First-principles data

## ScCr4C4 (space group I4/m)
DFT-r2SCAN results
unit-cell parameter a: 7.757 angstrom
c-axis length: 3.069 angstrom
mass density: 5.413 g/cc
mean distance to the closest neighbouring atom: 1.958 angstrom
minimum first-shell coordination distance d_min of Cr: 1.889 angstrom
first-shell Cr bond distance (max.): 1.950 angstrom

## tetragonal Au7Ca2LuP3 (space group I-4m2, #119)
DFT-PBEsol results
enthalpy of formation: -0.57 eV per atom

## trigonal Ba2O9ScSrTi2 (space group P-3m1, #164)
DFT-HSE06 results
N(E) within ~0.4 eV of EF: 0.395 states/eV per atom

## triclinic C6H16O14 (space group P-1, #2), under 1 GPa pressure
GW (G0W0 from HSE06) results
calculated minimum direct energy gap: 8.911 eV

## CdAl4SbAs3Se (space group Pm), +2.25% biaxial strain in the (100) plane
DFT-HSE06 results
atomic volume: 25.9 Å³ per atom

## CaZnOS (space group P63mc)
DFT-r2SCAN results
calculated band-gap energy: 3.40 eV
measured: optical gap = 4.5 eV (the peak of the host exciton's band, not its onset, at 10 K, by luminescence excitation spectroscopy, on a powder)

## monoclinic CaGaInMg5 (space group C2/c, #15)
DFT-PBEsol results
N(E) within ~0.4 eV of EF: 0.356 states/eV per atom

## cubic BeCd3S4 (space group P-43m, #215)
TPSSh results
calculated minimum direct energy gap: 2.522 eV

## rhombohedral HfLu2O6Sr (space group R-3, #148)
DFT-r2SCAN results
atomic volume: 14.9 Å³ per atom

## orthorhombic BiMn2Sb3 (space group Fmm2, #42), in the Ti2BiSb3 lattice
MS1 results
N(E) within ~0.2 eV of EF: 0.548 states/eV per atom
near-EF spin polarization: -23.00 %
largest single-site spin moment (m_max): 3.689 μ_B

## Ti4SnSiC2 (space group P-6m2)
PET-OMat-S (machine-learned potential) results
atomic volume: 14.0 Å³ per atom

## triclinic Ag5Zn2 (space group P-1, #2)
DFT-PBEsol results
N(E) within ~0.2 eV of EF: 0.266 states/eV per atom

## orthorhombic Co2NiRu3TiW (space group I212121, #24), under 8 GPa pressure
DFT-PBEsol results
atomic volume: 12.2 Å³ per atom

## tetragonal Al3Bi2P (space group P4/mmm, #123)
DFT-HSE06 results
N(E) within ~0.2 eV of EF: 0.370 states/eV per atom

## rhombohedral BiInTeZn (space group R3m, #160)
optPBE-vdW results
N(E) within ~0.2 eV of EF: 0.053 states/eV per atom

## hexagonal Si2Zr (space group P6422, #181), in the TaSi2 lattice
PET-OMat-S (machine-learned potential) results
Hill-averaged shear modulus GH: 102.2 GPa
Hill Young's modulus EH: 262.4 GPa
elastic stiffness constant C11: 349.1 GPa
elastic stiffness constant C12: 116.3 GPa
elastic stiffness constant C13: 115.0 GPa
elastic stiffness constant C33: 433.9 GPa
measured: unstrained Si2Zr (Cmcm): Young's modulus = 263 GPa (293 K)

## triclinic C12H18Cd2Cl4N6Se2 (space group P-1, #2)
rVV10 results
remark: doubtful
orientationally averaged effective hole mass (harmonic average): 2.660 mₑ

## rhombohedral BiCsInNa (space group R3m, #160)
DFT (LDA) results
conduction-band effective mass: 0.33 mₑ

## trigonal AlSnV6 (space group P3, #143)
DFT-r2SCAN results
enthalpy of formation: -0.15 eV per atom

## rhombohedral O6SnSrTi2 (space group R3, #146)
MACE-MPA-0 (machine-learned potential) results
remark: doubtful: it relaxed to a cell whose proportions differ from the given one's by over 8%
Hill-averaged shear modulus GH: 22.39 GPa
Hill Young's modulus EH: 59.37 GPa
elastic stiffness constant C11: 159.5 GPa
elastic stiffness constant C12: 73.72 GPa
elastic stiffness constant C13: 28.13 GPa
elastic stiffness constant C33: 47.68 GPa

## tetragonal H6KMnNa (space group I-4m2, #119)
DFT-HSE06 results
net spin moment: 0.33 μB/atom

## rhombohedral CaMgO4 (space group R-3, #148), P-1 site ordering, fraction of unlike pairs = 50%
DFT (LDA) results
remark: doubtful: it includes the strain energy of another functional's geometry
energy per atom referenced to the P21/c atomic arrangement: 27.77 meV atom⁻¹

## La4SnSe3 (space group I4/mmm), -2.25% uniaxial strain along [110]
DFT-r2SCAN results
mean strain normal to the load axis: 0.712 %

## tetragonal Co2CrGe (space group P4/mmm, #123), +1.6% (110) biaxial strain, out-of-plane dimension fixed
DFT-PBEsol results
calculated band-gap energy: 0.00 eV